Calculated properties

NbWSe2S2 [Pm] by DFT-LDA (remark: doubtful) → density of states within about 0.4 eV of the Fermi level 0.456 states/eV per atom
TiVO4 [P-421m] by r²SCAN → density of states within about 0.4 eV of the Fermi level 0.350 states/eV per atom, spin polarisation near the Fermi level 99.52 %, largest spin moment on one atom 0.805 μB
TaS2 (tantalum disulfide), Nb_Ta in a sheet, with 25% niobium by rSCAN → density of states within about 0.4 eV of the Fermi level 0.428 states/eV per atom
Nb2W3S5Se5 [Cm] by PBE+D3(BJ) → density of states within about 0.4 eV of the Fermi level 0.330 states/eV per atom
Ge3C [P3m1], Va_Ge (q = 0) (site 6 of 6), 32-atom simulation cell by GGA-PBEsol → density of states within about 0.4 eV of the Fermi level 0.176 states/eV per atom
TaWS4, La_Ta in a sheet, sublattice concentration 1/6 by r²SCAN → density of states within about 0.4 eV of the Fermi level 0.300 states/eV per atom
CuAl2S4, Sn_Al (4-fold site) in a sheet, sublattice concentration 1/8 by AM05 → density of states within about 0.4 eV of the Fermi level 0.377 states/eV per atom
Na (sodium) [Im-3m] by SCAN → density of states within about 0.4 eV of the Fermi level 0.465 states/eV per atom
TaMoSSe3 [P3m1], Va_Mo (q = 0), 24-atom simulation cell by rev-vdW-DF2 → density of states within about 0.4 eV of the Fermi level 0.684 states/eV per atom
LaSc2S3 [Immm] by SCAN → density of states within about 0.4 eV of the Fermi level 0.527 states/eV per atom
epsilon-triiron nitride by GGA-PBEsol → density of states within about 0.4 eV of the Fermi level 0.877 states/eV per atom, spin polarisation near the Fermi level -41.29 %, largest spin moment on one atom 2.055 μB [experimental value: ordered moment = 2 μB (powder, for Fe, SQUID magnetometry)]
CaAg [P4/mmm] by GGA-PBE → density of states within about 0.4 eV of the Fermi level 0.685 states/eV per atom, Drude plasma energy (mean over directions) 6.320 eV, Drude plasma energy (in the basal plane) 6.325 eV, Drude plasma energy (along c) 6.309 eV, resistivity times mean free path, ρλ (mean over directions) 9.405 10⁻¹⁶ Ω m², resistivity times mean free path, ρλ (in the basal plane) 9.400 10⁻¹⁶ Ω m²
BaNbO3 [P63/mmc], La substituting for Ba (site 1 of 2), 1 in 6 by AM05 → density of states within about 0.4 eV of the Fermi level 0.238 states/eV per atom
AlB2-type NbB2 [P6/mmm], Mo substituting for Nb, 1 in 8 by GGA-PBEsol → density of states within about 0.4 eV of the Fermi level 0.322 states/eV per atom
TaVTe8 [P422] by GGA-PBE → density of states within about 0.4 eV of the Fermi level 0.357 states/eV per atom, spin polarisation near the Fermi level 5.01 %, largest spin moment on one atom 0.620 μB
Pt3TeSe5 [P3m1] by r2SCAN+rVV10 (remark: doubtful: the average over energy may be far from the value at the Fermi level itself, and can even change the other way) → density of states within about 0.4 eV of the Fermi level 0.222 states/eV per atom
LiRuGa4 [P4/mmm], Zn_Li, sublattice concentration 1/4 by GGA-PBE → density of states within about 0.4 eV of the Fermi level 0.358 states/eV per atom
ordered Hf0.5Ti0.5N [Pmmn], Va_N (q = 0) (next to 2 Hf and 4 Ti), 32-atom simulation cell by GGA-PBEsol → density of states within about 0.4 eV of the Fermi level 0.380 states/eV per atom
AlSb [P1] by GGA-PBEsol → density of states within about 0.4 eV of the Fermi level 0.451 states/eV per atom
Co2ZrSi2 [Fmmm], under -1% of biaxial strain in the (110) plane (on the ordered crystal's own axes) by GGA-PBE → density of states within about 0.4 eV of the Fermi level 0.581 states/eV per atom
TiMoAl4 [Amm2], W substituting for Ti, under -1% of biaxial strain in the (010) plane (on the ordered crystal's own axes), 16.7% W by GGA-PBE → density of states within about 0.4 eV of the Fermi level 0.604 states/eV per atom
Li2AgAl [F-43m], Ag_Li (q = 0) (next to 4 Al and 4 Li), 32-atom simulation cell by SCAN → density of states within about 0.4 eV of the Fermi level 0.310 states/eV per atom
Li2MgBi [P4/mmm] by GGA-PBEsol → density of states within about 0.4 eV of the Fermi level 0.241 states/eV per atom, shear modulus (Hill average) 28.61 GPa, Young's modulus (Hill average) 66.88 GPa, elastic constant C11 82.86 GPa, elastic constant C12 18.63 GPa, elastic constant C13 11.77 GPa
ordered InP0.5Sb0.5 [R3m], Cd_In (next to 1 P and 3 Sb), with 12.5% cadmium by PBE+D3(BJ) → density of states within about 0.4 eV of the Fermi level 0.178 states/eV per atom
TaWN2 [P3m1], neutral W-on-Ta antisite, under -1.2% of biaxial strain in the (0001) plane, 36-atom cell by revTPSS → density of states within about 0.4 eV of the Fermi level 0.397 states/eV per atom
BaMg2Zn2Si3 [P-4m2] by AM05 → density of states within about 0.4 eV of the Fermi level 0.176 states/eV per atom
TiAg3 [Pm-3m], Hf_Ti, with 25% hafnium by GGA-PBEsol (remark: doubtful) → density of states within about 0.4 eV of the Fermi level 1.136 states/eV per atom, net spin moment of the cell 6.564 μB
FeAl (iron monoaluminide) [Pm-3m] by SCAN → density of states within about 0.4 eV of the Fermi level 1.006 states/eV per atom, spin polarisation near the Fermi level -78.97 %, largest spin moment on one atom 0.851 μB [experimental value: ordered moment = 0 μB (for Fe)]
L10-ordered MnGa, Ga_Mn (q = 0), 32-atom simulation cell by GGA-PBEsol → density of states within about 0.4 eV of the Fermi level 0.527 states/eV per atom, spin polarisation near the Fermi level -28.68 %, net spin moment of the cell 35.76 μB, largest spin moment on one atom 2.565 μB
ordered In0.5Ga0.5Sb [Cm], Te_Sb (next to 1 Ga and 3 In), biaxially strained by +2% in the (11-20) plane ({110} in cubic notation), substituted fraction 1/18 by GGA-PBEsol → density of states within about 0.4 eV of the Fermi level 0.114 states/eV per atom
Heusler TiFe2Sn [Fm-3m], Al substituting for Sn, 25% Al by r²SCAN → density of states within about 0.4 eV of the Fermi level 0.327 states/eV per atom
ordered Ga0.25Al0.75As [P-3m1], Cd_Al (site 2 of 2), sublattice concentration 1/12 by r²SCAN → density of states within about 0.4 eV of the Fermi level 0.294 states/eV per atom